Computed values

At the SevenNet-0+D3(BJ) (machine-learned potential) level, GeSiO4 [C2] shows an average volume per atom of 15.2 Å^3/atom.
At the PBE level, rhombohedral BiFeO3 [R3c] shows an average volume per atom of 12.8 Å^3/atom. In the lab, it shows a volume of 12.40 Å³/atom (10 K, diffraction).
At the LDA level, Sr2CaPb3O9 [Cmmm] shows an average volume per atom of 14.7 Å^3/atom.
According to PBE, WTiCGe [R3m] has an average volume per atom of 13.6 Å^3/atom.
According to PET-OMat-S (machine-learned potential), TiNb3O8 [Immm] (at 8 GPa) has an average volume per atom of 11.5 Å^3/atom.
According to PET-OMAD-S (machine-learned potential), CoNi₂Si₆ [I4/mmm] (uniaxially strained by +2% along [100]) has an average volume per atom of 12.9 Å^3/atom.
According to rev-vdW-DF2, AlBN₂ [C2/m] has an average volume per atom of 10.9 Å^3/atom.
At the PBEsol+D3(BJ) level, AgI [Fm-3m] shows an average volume per atom of 25.5 Å^3/atom. As measured, AgI (P6mm) has a volume of 34.45 Å³/atom (diffraction).
According to r2SCAN, Rh [Fm3̄m] has an average volume per atom of 13.8 Å^3/atom. As measured, it has a volume of 13.75 Å³/atom (diffraction).
According to rev-vdW-DF2, WSnSe4 [P-6m2] (-2.4% biaxial strain in the (0001) plane) has an average volume per atom of 22.8 Å^3/atom.
According to PBE, WGeSi [Amm2] has an average volume per atom of 14.6 Å^3/atom.
At the PBE level, RbCdGeAs₂ [P1̄] (uniaxially strained by -2.4% along [100]) shows an average volume per atom of 28.9 Å^3/atom. Measurements on unstrained RbCdGeAs2 (P-1) find a volume of 27.30 Å³/atom (173 K, diffraction).
At the PBE level, Sc₄AlN₅ [C2/m] (under biaxial strain of -1% in the (010) plane) shows an average volume per atom of 10.8 Å^3/atom.
According to WC, wurtzite CdS [P63mc] has an average volume per atom of 24.5 Å^3/atom. As measured, it has a volume of 25.12 Å³/atom (diffraction).
According to MACE-MPA-0 (machine-learned potential), MgSiO₃ [C2/m] has an average volume per atom of 10.4 Å^3/atom. In the lab, MgSiO3 (Pbca) shows a volume of 10.41 Å³/atom (diffraction).
At the PBE level, LaTiNO₂ [Pmma] (15 GPa) shows an average volume per atom of 11.6 Å^3/atom.
At the r2SCAN level, GeAs₂S₂Te₂ [I4̄m2] shows an average volume per atom of 24.6 Å^3/atom.
According to rVV10, Mo₂S₂SeTe [P3m1] has an average volume per atom of 21.0 Å^3/atom.
At the PET-OMat-S (machine-learned potential) level, gamma-Nb₄N₃ [I4/mmm] (under biaxial strain of +1.5% in the (110) plane) shows an average volume per atom of 12.4 Å^3/atom.
According to LDA, CuIn₂Bi₂ [I4mm] has an average volume per atom of 23.9 Å^3/atom.
According to PET-OMat-S (machine-learned potential), SrSnS₃ [Amm2] (4.5 GPa) has an average volume per atom of 23.7 Å^3/atom.
According to PET-OMAD-S (machine-learned potential), WC-type NbN [P6̄m2] has an average volume per atom of 10.7 Å^3/atom. When it is measured, the volume is 10.44 Å³/atom (diffraction).
At the PET-OMAD-S (machine-learned potential) level, h-ScN shows an average volume per atom of 13.1 Å^3/atom. Experiment gives ScN (Fm-3m) a volume of 11.46 Å³/atom (diffraction).
At the SevenNet-l3i5 (machine-learned potential) level, AuZn [P63/mmc] shows an average volume per atom of 19.3 Å^3/atom. As measured, AuZn (Pm-3m) has a volume of 15.58 Å³/atom (diffraction).
At the LDA level, xanthoconite (Ag₃AsS₃) shows an average volume per atom of 19.7 Å^3/atom. In the lab, it shows a volume of 21.45 Å³/atom (diffraction).
At the PET-OMat-S (machine-learned potential) level, α-Al₂O₃ [R3̄c] shows an average volume per atom of 8.8 Å^3/atom. Measurements on Al2O3 (R-3c) find a volume of 8.47 Å³/atom (diffraction).
At the optB88-vdW level, GeSSe [P3m1] shows an average volume per atom of 22.1 Å^3/atom.
At the PET-OMat-S (machine-learned potential) level, Ti₃Hg [Pm3̄m] shows an average volume per atom of 17.7 Å^3/atom. Measurements on it find a volume of 18.07 Å³/atom (diffraction).
At the PBEsol level, Pb₂NiWO₆ [Fm3̄m] (uniaxially strained by -1% along [001]) shows an average volume per atom of 12.3 Å^3/atom.
According to MACE-MPA-0+D3(BJ) (machine-learned potential), brookite TiO2 [Pbca] has an average volume per atom of 10.9 Å^3/atom. Measurements on it find a volume of 10.72 Å³/atom (diffraction).
At the MACE-MPA-0 (machine-learned potential) level, P₂O₂S [I4/mmm] shows an average volume per atom of 13.0 Å^3/atom.
According to rVV10, WMo₃O₁₂ [Pm] (uniaxially strained by +1% along [100]) has an average volume per atom of 12.9 Å^3/atom.